First-principles data

* Ge3Si7 (R3m): GGA-PBEsol (remark: without LO-TO splitting) highest optical phonon frequency at Γ 490 cm^-1 [measured: Ge3Si7 (alloy, Fd-3m): highest zone-centre phonon 499 cm⁻¹ (film, Raman)]
* Y3Hf2ZrP6 (yttrium hafnium zirconium phosphide) (C2/m, No. 12): GGA-PBEsol compression modulus 120 GPa
* Ag3SO4F (P-43m), at 16 GPa: r²SCAN (remark: without LO-TO splitting) highest optical phonon frequency at Γ 1133 cm^-1
* ordered In0.2Al0.8Sb (Imm2, No. 44), -1.5% isotropic strain within the (001) plane: GGA-PBEsol (remark: doubtful) ε(0) 14.1
* AlGa2P2Sb (Cm, No. 8), +1% isotropic strain within the (100) plane: AM05 volume 23.2 Å³/atom
* FeGaGe (iron gallium germanide) (F-43m, No. 216): r²SCAN volume 14.7 Å³/atom
* Rb3ScAl2Sb3H3 (R3, No. 146): GGA-PBEsol (remark: doubtful) orientationally averaged effective hole mass (harmonic average) 1.068 m0
* spinel Zn2SnO4 (Fd-3m): HSE volume 11.5 Å³/atom
* Pb4CdTe5 (lead cadmium telluride) (I4/m, No. 87): PET-OMat-S (machine-learned potential) compression modulus 40 GPa
* CaCu2Ga3 intermetallic (P6/mmm, No. 191): GGA-PBEsol (remark: without LO-TO splitting) highest optical phonon frequency at Γ 259 cm^-1
* nickel(II) stannate (NiSnO3) (R-3, No. 148), uniaxially strained by -1.5% along [11-20]: r²SCAN net magnetization 0.40 μ_B/atom
* ZrS2 (R-3m), on the lattice of ZrSe2: optB88-vdW (remark: without LO-TO splitting) highest optical phonon frequency at Γ 292 cm^-1 [measured: unstrained ZrS2 (1T trigonal, P-3m1): highest zone-centre phonon 334 cm⁻¹ (300 K, micro-Raman spectroscopy)]
* AlSiCN (P3m1, No. 156): PET-OMAD-S (machine-learned potential) E_form -0.85 eV per atom
* MgBePb2As4 (magnesium beryllium lead arsenide) (I-4, No. 82): HISS calculated minimum direct band gap 0.701 eV, orientationally averaged effective hole mass (harmonic average) 0.133 m0
* carborundum (SiC) (Imm2, No. 44): r²SCAN volume 11.3 Å³/atom [measured: SiC (R3m): volume 10.35 Å³/atom (diffraction)]
* SiBiSe3 (R-3, No. 148): BEEF-vdW E_form -0.43 eV per atom